HSE06@PBE run on α-GeSe, 2D sheet, 2 layers thick finished: conduction band minimum below the vacuum level = 3.30 eV; vs measured: GeSe (Pnma): electron affinity 4.27 eV (ionisation energy less the band gap)
r²SCAN run on GeSi2N4 (space group Pm), Ga_Ge defect (site 1 of 2), 1 out of 4 finished: length of lattice vector a = 7.770 angstrom, lattice constant b = 2.966 angstrom, lattice parameter c = 7.773 angstrom, mean distance between the dopant and its 4 nearest neighbours = 1.859 angstrom, atomic volume change ΔΩ/Ω0 = 0.903 %